DFT results

Measurements on LiF (Fm-3m) find a volume of 8.17 Å³/atom (diffraction). Calculations on griceite (lithium fluoride) with r²SCAN+D4 yield a volume per atom of 8 Å^3/atom.
With GGA-PBEsol, we obtain for Si3Ge5 in Cm a volume per atom of 22 Å^3/atom.